Calculated properties

Ru3Gd2Ge5 (space group Ibam) by PBE+U -> mean atomic volume 18.1 Å3/atom
hcp Fe (space group P63/mmc), +1.5% biaxial strain in the (0001) plane, other dimensions held by PET-MAD-S 1.6 (machine-learned potential) -> strain-induced change in total energy 8.639 meV/atom, mean in-plane stress (negative in compression) 9.095 GPa
MnSr2O3Cl (space group P4/nmm), FM state by DFT (PBEsol) -> magnetization M 0.57 μB/atom
C-type La2O3 by HSE06@PBE -> calculated minimum direct band gap 5.299 eV [expt.: La2O3 (C-form, Ia-3): optical gap 5.6 eV (film, onset of strong absorption, UV absorption edge)]
GeSc4Te7 (space group P-3m1) by rev-vdW-DF2 -> ΔE_f -1.03 eV per atom
ordered Hf0.5Zr0.5Cl4 (space group P2), under biaxial strain of +1.5% in the (001) plane by PBE0@PBE -> calculated minimum direct band gap 6.033 eV
WMoS4 (space group C2/m), at 3 GPa by HSEsol -> calculated E_g 1.08 eV [expt.: WMoS4 (alloy, P63/mmc) at ambient pressure: band gap 1.4 eV (photoluminescence at ambient conditions)]
NbTa3HfC5 (space group Imm2), under biaxial strain of -1.5% in the (001) plane by DFT (PBE) -> lattice constant a 3.140 angstrom, b lattice parameter 4.443 angstrom, lattice constant c 16.08 angstrom, D_calc 12.94 g/cm^3, avg. NN distance r_NN 2.221 angstrom, shortest Nb–X distance (X in the first shell) 2.221 angstrom